Computed values

formula, symmetry, system, theory, E_form [eV/atom], measured
ZnNi4Mn7F24, "P312, #149", -, r2SCAN+U, -2.67, -
KPrSiS4, "P2_1, #4", -, r²SCAN, -1.66, -
TiVBN, "Cmcm, #63", -, r²SCAN, -1.39, -
Lu4Ir9Ge4, "I4/mmm, #139", -, PBE, -0.64, -
BiFeTeO6, "P-31c, #163", -, r2SCAN+U, -1.45, -
CoNb2O6, "P4_2/mnm, #136", -, r2SCAN+U, -2.64, -
Ni3Rh5Pt, "Cmmm, #65", -, r²SCAN, 0.00, -
Hg2NiWO6, R3, -, r2SCAN+U, -1.13, -
LuPt2Sn, "P6_3/mmc, #194", -, PBE, -0.97, -
NbTeSCl2, "Cm, #8", -, r2SCAN+rVV10, -1.10, -
SrBiSb, "P2_1/m, #11", -, r²SCAN, -0.74, -
YPt3B, "P-6m2, #187", -, r²SCAN, -0.87, -
hocartite (Ag2FeSnS4), -, -, HSE06, -0.47, "formation enthalpy = -322.1 kJ/mol (298 K, solid-state EMF)"
Cs2AgBiI6 double perovskite, -, -, PBE, -0.87, -
Ba4Al3B3O13, "P-43n, #218", -, r²SCAN, -3.02, -
UNi2B2C, I4/mmm, -, r²SCAN, -0.44, -
MgCrO4, "Cmcm, #63", -, PBE, -2.16, MgCrO4 (phase not stated): formation enthalpy = -2.3 eV/atom
Cs5LiSb2, R-3m, no spin, PBE, -0.41, -
CeNi4Si, "Cmmm, #65", -, r²SCAN, -0.56, -
LiPb2O2Cl, "Cm, #8", -, r2SCAN+rVV10, -1.53, -
NaAg(CN)2, "C2/c, #15", -, r²SCAN, -0.01, -
KFeIO6, "P312, #149", -, r²SCAN, -1.02, -
Tl4BaSBr4, I4/mmm, -, r²SCAN, -1.25, -
Tl2FeGaO4, "I-4, #82", -, r2SCAN+rVV10, -1.43, -
ZrRh, "Pm-3m, #221", -, r²SCAN, -0.79, -
SnSe, "Cmcm, #63", -, PBE, -0.43, "formation enthalpy = -94.5 kJ/mol (β, 298 K)"
AgAl5Se8, Cm, -, HSEsol, -0.87, -
Zr3Mo2Ga3B, P63/mcm, -, r²SCAN, -0.58, -
FeIr2, "Immm, #71", -, r²SCAN, -0.05, -
NiCr2O7, "C2, #5", -, r2SCAN+U, -1.54, -
SmSbTe, "P4/nmm, #129", -, r2SCAN+rVV10, -1.37, -
Li2SnTe2, "P-3m1, #164", -, r2SCAN+rVV10, -0.79, -